Calculated properties

crystal  space group  system  functional  result  observed
BiNbO4  Cmc21  +2.25% uniaxial strain along [010]  DFT (r2SCAN)  calculated smallest direct gap 3.145 eV  unstrained BiNbO4 (P-1): band gap 3.36 eV (powder, diffuse reflectance)
cadmium telluride (CdTe)  -  -  DFT (LDA)  calculated smallest direct gap 0.580 eV  band gap 1.45 eV (bulk)
Mg₂ZnCdPt₂O₈  Imm2, orthorhombic  [010] axis strained uniaxially by -0.5%  DD-RSH-CAM  calculated smallest direct gap 3.995 eV  -
In₅PSb₄  R3m, rhombohedral  +3% (0001) biaxial strain  HISS  calculated smallest direct gap 0.221 eV; E_strained − E_unstrained 19.06 meV per atom; average in-plane stress (σ_xx + σ_yy)/2 (tensile > 0) 2.994 GPa  -